Calculated properties

## sillimanite (Al2SiO5), -3% biaxial strain in the (100) plane
PBEsol results
longest O bond length in the first coordination shell: 1.966 Å
perpendicular strain ε⊥ along the (100) normal: 3.188 %

## B1 tantalum monocarbide, at 3 GPa
PBEsol results
K0: 359 GPa
lab value: TaC (rock salt, Fm-3m) at ambient pressure: bulk modulus 283 GPa (single crystal, from measured single-crystal elastic constants)

## rutile germanium oxide (P42/mnm, no. 136), at 15 GPa
PBE+D3 results
volume: 9.3 A^3/atom
lab value: GeO2 (P42/mnm) at ambient pressure: volume 9.21 Å³/atom (diffraction)

## NbMoSe3Te (P3m1, no. 156), +1% biaxial strain in the (0001) plane
optB88-vdW results
DOS within ~0.2 eV of EF: 0.559 states/eV per atom
energy relative to the unstrained structure: 2.284 meV/atom
average in-plane stress (tensile positive): 1.648 GPa

## ordered Ge0.5Sn0.5S0.5Se1.5, two-dimensional crystal
PBE results
remark: doubtful
CBM depth below vacuum: 5.55 eV

## InCuO (P2/c, no. 13), +1.5% uniaxial strain along [100]
PBEsol results
remark: doubtful
axial stress under uniaxial loading (tensile positive): 0.373 GPa

## Cr3RuAs4 (P2/m, no. 10)
PBE results
DOS within ~0.2 eV of EF: 0.522 states/eV per atom
electron spin polarization in an energy window around EF: 41.54 %
max. atomic spin moment ms: 3.149 μB

## Mg2ScGa3O8 (Cm, no. 8)
MACE-MPA-0+D3(BJ) (machine-learned potential) results
G_VRH: 59.21 GPa
Hill-averaged Young's modulus: 158.3 GPa
Poisson's ratio νH in the Hill approximation: 0.337
isotropic aggregate VP: 7.217 km/s
polycrystalline shear wave velocity: 3.581 km/s
Debye characteristic temperature from elastic data: 537.0 K